First-principles data

When Zr₃Ti₃CN₂ in P31m, no. 157 (SL with (m, n) = (1, 1)) is calculated with PBEsol, the density of states within about 0.4 eV of the Fermi energy is 0.847 states/eV per atom, the spin polarization P close to the Fermi level is -0.98 %, the ω_max(Γ) of the simulation cell is 610.3 1/cm and the maximum site-projected spin moment is 0.056 μB.
We ran PBEsol on MgIrRuCoC in Pmmm, no. 47 (SL with (m, n) = (1, 1)) and found that its density of states within about 0.4 eV of the Fermi energy is 0.817 states/eV per atom, its VRH shear modulus G is 140.9 GPa, its E_Hill is 354.3 GPa, its ω_max(Γ) of the simulation cell is 612.0 1/cm, its VRH Poisson's ratio is 0.258 and its longitudinal sound speed in the polycrystalline material is 6.371 km/s.
We ran r2SCAN on BaCaSi4 in P6/mmm (1 + 1 superlattice) and found that its density of states within about 0.4 eV of the Fermi energy is 0.468 states/eV per atom.
When HfIrNiSi₃ in R3m, no. 160 is calculated with OFR2, the density of states within about 0.4 eV of the Fermi energy is 0.293 states/eV per atom.
When Co₂AgSn in P4/mmm, no. 123 is calculated with LDA, the density of states within about 0.4 eV of the Fermi energy is 1.126 states/eV per atom, the spin polarization P close to the Fermi level is -43.62 %, the VRH shear modulus G is 60.39 GPa, the E_Hill is 163.4 GPa, the C11 is 282.9 GPa and the C12 is 101.3 GPa.
When ZrTiTe₄ in P2/m, no. 10 is calculated with r2SCAN+D3(BJ), the density of states within about 0.4 eV of the Fermi energy is 0.389 states/eV per atom.
We ran r2SCAN+rVV10 on Rh₂AlIn in Fm-3m, no. 225 (SL with (m, n) = (1, 1)) and found that its density of states within about 0.4 eV of the Fermi energy is 0.432 states/eV per atom.
We ran r2SCAN on Mn₃Fe₃Ge₂ in Pmmn, no. 59 (SL with (m, n) = (2, 2)) and found that its density of states within about 0.4 eV of the Fermi energy is 0.808 states/eV per atom, its spin polarization P close to the Fermi level is -13.91 % and its maximum site-projected spin moment is 2.727 μB.
We ran r2SCAN on Sc₂GeTe in R-3m, no. 166 and found that its density of states within about 0.4 eV of the Fermi energy is 0.168 states/eV per atom.
We ran LDA on Mn₂Co₄SiGe in P4/nmm, no. 129 (SL with (m, n) = (2, 2)) and found that its density of states within about 0.4 eV of the Fermi energy is 0.512 states/eV per atom, its spin polarization P close to the Fermi level is 19.37 %, its VRH shear modulus G is 115.2 GPa, its E_Hill is 300.4 GPa, its maximum site-projected spin moment is 2.950 μB and its magneto-crystalline anisotropy energy per atom (positive values indicate an easy axis) is 0.003 meV atom⁻¹.
We ran TM on CaCu₂O₃ in Pmmn, no. 59 and found that its density of states within about 0.4 eV of the Fermi energy is 0.285 states/eV per atom.
We ran WC on W₂IrRh in Pmma, no. 51 (SL with (m, n) = (1, 1)) and found that its density of states within about 0.4 eV of the Fermi energy is 0.704 states/eV per atom.
When Sc₂MnFeCoAl in P2₁/m, no. 11 (SL with (m, n) = (1, 1)) is calculated with r2SCAN, the density of states within about 0.4 eV of the Fermi energy is 0.838 states/eV per atom, the spin polarization P close to the Fermi level is -25.40 % and the maximum site-projected spin moment is 2.568 μB.
We ran HSE06 on HfZrW2Si2 in Fmm2 and found that its density of states within about 0.4 eV of the Fermi energy is 0.520 states/eV per atom.
We ran WC on SrRhNiSb2 in P4/nmm and found that its density of states within about 0.4 eV of the Fermi energy is 0.621 states/eV per atom.
We ran WC on SrNi3 in R-3m and found that its density of states within about 0.4 eV of the Fermi energy is 1.226 states/eV per atom.
Experimentally, NbCo2Al (Fm-3m) has an ordered moment of 0.67 μB (for Co). We ran WC on Heusler NbCo₂Al and found that its density of states within about 0.4 eV of the Fermi energy is 0.481 states/eV per atom, its spin polarization P close to the Fermi level is 23.59 %, its maximum site-projected spin moment is 0.987 μB, its magneto-crystalline anisotropy energy per atom (positive values indicate an easy axis) is 0.000 meV atom⁻¹, its magnetocrystalline anisotropy energy density (positive for an easy axis) is 0.000 MJ/m³ and its μ_orb of the most magnetic element is 0.038 μB.
We ran r2SCAN on Ni₃Bi in Pm-3m, no. 221 and found that its density of states within about 0.4 eV of the Fermi energy is 0.805 states/eV per atom.
We ran optPBE-vdW on Ti₄Fe₂IrRh in P4/mmm, no. 123 (SL with (m, n) = (1, 1)) and found that its density of states within about 0.4 eV of the Fermi energy is 0.851 states/eV per atom, its spin polarization P close to the Fermi level is 30.62 %, its maximum site-projected spin moment is 1.236 μB, its magneto-crystalline anisotropy energy per atom (positive values indicate an easy axis) is -0.002 meV atom⁻¹, its magnetocrystalline anisotropy energy density (positive for an easy axis) is -0.026 MJ/m³ and its μ_orb of the most magnetic element is 0.012 μB.
We ran LAK on Co₂NiPdSi₄ in P1, no. 1 (SL with (m, n) = (1, 1)) and found that its density of states within about 0.4 eV of the Fermi energy is 0.350 states/eV per atom.
When NpGa₂ in P6/mmm, no. 191 is calculated with r2SCAN-L, the density of states within about 0.4 eV of the Fermi energy is 1.098 states/eV per atom, the spin polarization P close to the Fermi level is 36.32 % and the maximum site-projected spin moment is 3.870 μB.
When TaNi₃Ga₂ in P4/mmm, no. 123 is calculated with r2SCAN, the density of states within about 0.4 eV of the Fermi energy is 0.660 states/eV per atom.
We ran optPBE-vdW on MnFeCo₂Si₂ in P2₁/c, no. 14 (SL with (m, n) = (2, 2)) and found that its density of states within about 0.4 eV of the Fermi energy is 0.773 states/eV per atom, its spin polarization P close to the Fermi level is -28.38 % and its maximum site-projected spin moment is 2.767 μB.
When RuAl₂ in Pnma, no. 62 is calculated with HSE12, the density of states within about 0.4 eV of the Fermi energy is 0.284 states/eV per atom.
We ran WC on Lu₂NbVCo₈ in P-4m2, no. 115 (SL with (m, n) = (1, 1)) and found that its density of states within about 0.4 eV of the Fermi energy is 1.407 states/eV per atom, its spin polarization P close to the Fermi level is -21.98 % and its maximum site-projected spin moment is 0.893 μB.
We ran PBEsol on TiTaRuCo₃ in R3m, no. 160 and found that its density of states within about 0.4 eV of the Fermi energy is 1.386 states/eV per atom.
We ran HSE06 on SrNiPdGaSi in Pma2, no. 28 (SL with (m, n) = (2, 2)) and found that its density of states within about 0.4 eV of the Fermi energy is 0.452 states/eV per atom.
When MoWCr4 in F-43m (1 + 1 superlattice) is calculated with r2SCAN, the density of states within about 0.4 eV of the Fermi energy is 1.234 states/eV per atom.
When V₂IrRh in Cmmm, no. 65 (SL with (m, n) = (2, 2)) is calculated with PBEsol, the density of states within about 0.4 eV of the Fermi energy is 0.823 states/eV per atom.
When Y₂NiRh in Pmmn, no. 59 (SL with (m, n) = (2, 2)) is calculated with r2SCAN, the density of states within about 0.4 eV of the Fermi energy is 0.463 states/eV per atom.
We ran PBEsol+SOC on half-Heusler TmPtSb and found that its density of states within about 0.4 eV of the Fermi energy is 2.375 states/eV per atom, its maximum site-projected spin moment is 1.346 μB and its maximum on-site orbital magnetic moment (absolute value) is 2.552 μB.
When FeCoRuGe in F-43m, no. 216 (SL with (m, n) = (1, 1)) is calculated with HSE06, the density of states within about 0.4 eV of the Fermi energy is 0.161 states/eV per atom, the spin polarization P close to the Fermi level is 93.65 %, the VRH shear modulus G is 86.91 GPa, the E_Hill is 229.2 GPa, the ω_max(Γ) of the simulation cell is 247.7 1/cm and the maximum site-projected spin moment is 3.363 μB.